[PET-OMAD-S (machine-learned potential)] Zn₇SeTe₆ (R3̄m): elastic modulus C44 = 35.17 GPa, isotropic Poisson ratio (VRH) = 0.326, polycrystalline longitudinal elastic wave velocity v_l = 3.704 km s⁻¹, aggregate shear-wave velocity V_S = 1.884 km s⁻¹, elastic-constant Debye temperature T_D = 224.3 K
[PBE] rocksalt HgTe: elastic modulus C44 = 13.89 GPa, isotropic Poisson ratio (VRH) = 0.344, polycrystalline longitudinal elastic wave velocity v_l = 2.707 km s⁻¹, aggregate shear-wave velocity V_S = 1.319 km s⁻¹, elastic-constant Debye temperature T_D = 143.8 K [observed: HgTe (F-43m): Poisson's ratio = 0.35 (290 K, Hill average from single-crystal stiffnesses), longitudinal speed of sound = 2.76 km/s (298 K), Debye temperature = 141 K (from elastic constants, from ultrasonic elastic constants)]
[PET-OMAD-S (machine-learned potential)] PbGe7 (P3m1): elastic modulus C44 = 22.44 GPa
[MACE-MPA-0+D3(BJ) (machine-learned potential)] ordered SnS₀.₅Se₁.₅ (P3m1): elastic modulus C44 = 8.41 GPa
[MACE-MPA-0 (machine-learned potential)] Ru₂NiCu₃ (P3̄m1): elastic modulus C44 = 63.05 GPa, isotropic Poisson ratio (VRH) = 0.334, polycrystalline longitudinal elastic wave velocity v_l = 5.327 km s⁻¹, aggregate shear-wave velocity V_S = 2.659 km s⁻¹, elastic-constant Debye temperature T_D = 381.6 K
[LDA] KNbS₃ (R3m): elastic modulus C44 = 14.43 GPa, isotropic Poisson ratio (VRH) = 0.355, polycrystalline longitudinal elastic wave velocity v_l = 5.340 km s⁻¹, aggregate shear-wave velocity V_S = 2.529 km s⁻¹, elastic-constant Debye temperature T_D = 301.1 K
[PET-OMat-S (machine-learned potential)] BaFe₂SnO₆ (P4/mmm): elastic modulus C44 = 67.31 GPa
[PET-OMat-S (machine-learned potential)] CoNiGe4 (R-3m): elastic modulus C44 = 37.41 GPa, isotropic Poisson ratio (VRH) = 0.377, polycrystalline longitudinal elastic wave velocity v_l = 4.758 km s⁻¹, aggregate shear-wave velocity V_S = 2.118 km s⁻¹, elastic-constant Debye temperature T_D = 286.8 K
[GFN1-xTB (tight binding)] omega-Ti: elastic modulus C44 = 20.69 GPa, isotropic Poisson ratio (VRH) = 0.370, polycrystalline longitudinal elastic wave velocity v_l = 6.723 km s⁻¹, aggregate shear-wave velocity V_S = 3.055 km s⁻¹, elastic-constant Debye temperature T_D = 389.4 K [observed: C44 = 70.5 GPa (300 K, measured polycrystal stiffness); Ti (P63/mmc): Poisson's ratio = 0.34 (>99% pure), transverse speed of sound = 3.12 km/s, Debye temperature = 420 K (compiled low-temperature limit); Ti (hcp, P63/mmc): longitudinal speed of sound = 6021 m/s, or 6.021 km/s (polycrystal)]
[MACE-MPA-0 (machine-learned potential)] MgB2ZrO6 (R-3): elastic modulus C44 = 59.66 GPa
[PET-OMAD-S (machine-learned potential)] YInN₂ (R3̄m): elastic modulus C44 = 71.96 GPa, isotropic Poisson ratio (VRH) = 0.284, polycrystalline longitudinal elastic wave velocity v_l = 6.216 km s⁻¹, aggregate shear-wave velocity V_S = 3.413 km s⁻¹, elastic-constant Debye temperature T_D = 477.4 K
[optB86b-vdW] fluorite-type PtSn₂: elastic modulus C44 = 20.02 GPa, isotropic Poisson ratio (VRH) = 0.388, polycrystalline longitudinal elastic wave velocity v_l = 3.544 km s⁻¹, aggregate shear-wave velocity V_S = 1.518 km s⁻¹, elastic-constant Debye temperature T_D = 179.8 K